Calculated properties

Formula & Symmetry & Case & Theory & Result & experimental value \\
\hline
half-Heusler TiPdSn & - & - & HSE & mean atomic volume 19.4 A^3/atom & - \\
orthorhombic Mn2B & Fddd & (133) surface & r²SCAN & surface energy σ 2.54 J m⁻² & - \\
monoclinic Co$_{3}$Se$_{4}$ & - & - & r2SCAN+rVV10 & lowest plasma frequency ω$_{p}$ along any direction 0.70 eV; largest principal plasma frequency 0.94 eV; ω$_{p}$ (E ∥ a) 0.93 eV; plasma frequency along the b axis 0.70 eV; unscreened plasma frequency along c 0.86 eV; Fermi velocity (RMS average) 2.09 10⁵ m/s & - \\
C11b FeAl$_{2}$(001) & - & - & r²SCAN & surface energy σ 1.60 J m⁻² & - \\
full-Heusler Ni$_{2}$ZrIn & - & - & GGA-PBEsol & mean atomic volume 15.1 A^3/atom & - \\
orthorhombic MgSiN2 & Pna21 & - & r²SCAN & calculated minimum direct band gap 5.22 eV & MgSiN2 (Pna21): smallest direct gap = 6.35 eV (film, optical transmittance) \\
tetragonal LiScSb & P4/nmm, tetragonal & - & r²SCAN & magnetic moment per atom 0.00 μB/atom & - \\
cubic Ti$_{6}$PtIn(110) & Pm$\bar{3}$, cubic & - & r²SCAN & surface energy σ 1.96 J m⁻² & - \\